Computed values

PET-OMat-S (machine-learned potential) predicts that W<sub>3</sub>Rh<sub>5</sub> [Amm2, #38] has an arithmetic mean of the Voigt and Reuss shear moduli of 132.4 GPa, a VRH Young's modulus of 341.7 GPa, a Voigt-Reuss-Hill Poisson ratio ν<sub>VRH</sub> of 0.291, a longitudinal sound velocity v<sub>l</sub> (polycrystalline) of 5.451 km s⁻¹, a polycrystalline shear wave velocity of 2.962 km s⁻¹ and a Debye temperature from elastic constants of 401.9 K.
MACE-MPA-0 (machine-learned potential) predicts that Ta<sub>3</sub>Mn<sub>2</sub>Fe [P4/mmm, #123] has an arithmetic mean of the Voigt and Reuss shear moduli of 103.8 GPa, a VRH Young's modulus of 272.9 GPa, an elastic modulus C<sub>11</sub> of 408.3 GPa, an elastic modulus C<sub>12</sub> of 168.2 GPa, an elastic modulus C<sub>13</sub> of 165.4 GPa and an elastic modulus C<sub>33</sub> of 397.0 GPa.
MACE-MPA-0 (machine-learned potential) predicts that Rh<sub>2</sub>ZnGe [P4/mmm, #123] has an arithmetic mean of the Voigt and Reuss shear moduli of 55.06 GPa, a VRH Young's modulus of 149.6 GPa, an elastic modulus C<sub>11</sub> of 245.9 GPa, an elastic modulus C<sub>12</sub> of 151.9 GPa, an elastic modulus C<sub>13</sub> of 139.7 GPa and an elastic modulus C<sub>33</sub> of 229.5 GPa.
GGA-PBEsol predicts that Ba<sub>2</sub>LaAsO<sub>6</sub> [Fm-3m, #225] has an arithmetic mean of the Voigt and Reuss shear moduli of 63.32 GPa, a VRH Young's modulus of 164.9 GPa, an elastic modulus C<sub>11</sub> of 264.3 GPa, an elastic modulus C<sub>12</sub> of 76.53 GPa and an elastic modulus C<sub>44</sub> of 48.41 GPa.
PET-OMAD-S+D3(BJ) (machine-learned potential) predicts that Cd2Zn3SeTe4 [R3m] has an arithmetic mean of the Voigt and Reuss shear moduli of 18.14 GPa, a VRH Young's modulus of 48.74 GPa, an elastic modulus C<sub>11</sub> of 80.63 GPa, an elastic modulus C<sub>12</sub> of 38.89 GPa, an elastic modulus C<sub>13</sub> of 34.55 GPa and an elastic modulus C<sub>33</sub> of 90.18 GPa.
MACE-MPA-0 (machine-learned potential) gives NbRuIrMo [Pmmm] an arithmetic mean of the Voigt and Reuss shear moduli of 92.72 GPa, a VRH Young's modulus of 247.3 GPa, a Voigt-Reuss-Hill Poisson ratio ν<sub>VRH</sub> of 0.334, a longitudinal sound velocity v<sub>l</sub> (polycrystalline) of 5.392 km s⁻¹, a polycrystalline shear wave velocity of 2.695 km s⁻¹ and a Debye temperature from elastic constants of 359.6 K.
GGA-PBEsol predicts that GaAlN2 [C2/m] has an arithmetic mean of the Voigt and Reuss shear moduli of 102.7 GPa, a VRH Young's modulus of 260.9 GPa, a Voigt-Reuss-Hill Poisson ratio ν<sub>VRH</sub> of 0.270, a longitudinal sound velocity v<sub>l</sub> (polycrystalline) of 8.123 km s⁻¹ and a polycrystalline shear wave velocity of 4.558 km s⁻¹.
LDA predicts that sphalerite (zinc sulfide) has an arithmetic mean of the Voigt and Reuss shear moduli of 37.28 GPa, a VRH Young's modulus of 97.86 GPa, an elastic modulus C<sub>11</sub> of 117.6 GPa, an elastic modulus C<sub>12</sub> of 71.77 GPa and an elastic modulus C<sub>44</sub> of 51.62 GPa. Experiment gives ZnS (F-43m) a shear modulus of 31.2 GPa (β), a Young's modulus of 75 GPa (zincblende), a C11 of 104.6 GPa (single crystal, 300 K), a C12 of 61.3 GPa (cubic) and a C44 of 44.6 GPa (sphalerite, single crystal, 298 K).
GGA-PBEsol predicts that CaHfIrAl [F-43m, #216] has an arithmetic mean of the Voigt and Reuss shear moduli of 58.35 GPa, a VRH Young's modulus of 152.7 GPa, an elastic modulus C<sub>11</sub> of 200.0 GPa, an elastic modulus C<sub>12</sub> of 99.73 GPa and an elastic modulus C<sub>44</sub> of 64.57 GPa.
GGA-PBEsol predicts that scandium(III) telluride [R-3, #148] has an arithmetic mean of the Voigt and Reuss shear moduli of 25.99 GPa, a VRH Young's modulus of 63.45 GPa, an elastic modulus C<sub>11</sub> of 68.67 GPa, an elastic modulus C<sub>12</sub> of 19.84 GPa, an elastic modulus C<sub>13</sub> of 24.11 GPa and an elastic modulus C<sub>33</sub> of 67.59 GPa.
r²SCAN gives ordered Ba<sub>0.25</sub>Sr<sub>0.75</sub>Si<sub>2</sub> [R32, #155] an arithmetic mean of the Voigt and Reuss shear moduli of 36.93 GPa, a VRH Young's modulus of 92.27 GPa, a Γ-point frequency of the computational cell's topmost phonon branch of 399.6 cm^-1, an enthalpy of mixing ΔH<sub>mix</sub> from the P4332 end members BaSi<sub>2</sub> and SrSi<sub>2</sub> of 2.573 meV/atom, a Voigt-Reuss-Hill Poisson ratio ν<sub>VRH</sub> of 0.249 and a longitudinal sound velocity v<sub>l</sub> (polycrystalline) of 5.525 km s⁻¹.
GGA-PBEsol predicts that Ag<sub>2</sub>SnSSe<sub>2</sub> [Cmc2<sub>1</sub>, #36] has an arithmetic mean of the Voigt and Reuss shear moduli of 13.36 GPa, a VRH Young's modulus of 36.90 GPa, a Voigt-Reuss-Hill Poisson ratio ν<sub>VRH</sub> of 0.382, a longitudinal sound velocity v<sub>l</sub> (polycrystalline) of 3.511 km s⁻¹, a polycrystalline shear wave velocity of 1.537 km s⁻¹ and a Debye temperature from elastic constants of 175.1 K.
PET-OMAD-S (machine-learned potential) gives PdAuIn<sub>2</sub> [Fm-3m, #225] an arithmetic mean of the Voigt and Reuss shear moduli of 5.44 GPa, a VRH Young's modulus of 16.04 GPa, an elastic modulus C<sub>11</sub> of 106.2 GPa, an elastic modulus C<sub>12</sub> of 105.3 GPa, an elastic modulus C<sub>44</sub> of 15.95 GPa and a Voigt-Reuss-Hill Poisson ratio ν<sub>VRH</sub> of 0.475.
rVV10 gives IBr<sub>3</sub>Cl<sub>4</sub> [Pm, #6] an arithmetic mean of the Voigt and Reuss shear moduli of 5.40 GPa, a VRH Young's modulus of 14.20 GPa, a Γ-point frequency of the computational cell's topmost phonon branch of 302.3 cm^-1, an enthalpy of mixing ΔH<sub>mix</sub> from the Cm end members ICl and BrCl of 5.456 meV/atom and a Voigt-Reuss-Hill Poisson ratio ν<sub>VRH</sub> of 0.315.
PET-OMat-S (machine-learned potential) predicts that Mg2PbSiP4 [I-4] has an arithmetic mean of the Voigt and Reuss shear moduli of 28.60 GPa, a VRH Young's modulus of 73.76 GPa, an elastic modulus C<sub>11</sub> of 85.89 GPa, an elastic modulus C<sub>12</sub> of 44.50 GPa, an elastic modulus C<sub>13</sub> of 46.98 GPa and an elastic modulus C<sub>33</sub> of 77.05 GPa.
LDA predicts that galena (lead sulfide) has an arithmetic mean of the Voigt and Reuss shear moduli of 35.35 GPa, a VRH Young's modulus of 89.87 GPa, an elastic modulus C<sub>11</sub> of 163.8 GPa, an elastic modulus C<sub>12</sub> of 16.24 GPa, an elastic modulus C<sub>44</sub> of 20.54 GPa and a Voigt-Reuss-Hill Poisson ratio ν<sub>VRH</sub> of 0.271. Experiment gives it a shear modulus of 32.6 GPa (galena, isotropic mean value for mineral), a Young's modulus of 70.2 GPa (300 K, ultrasonic pulse-echo), a C11 of 127 GPa (rock salt, 300 K), a C12 of 29.8 GPa (300 K), a C44 of 23 GPa (300 K) and a Poisson's ratio of 0.28 (300 K, ultrasonic pulse-echo).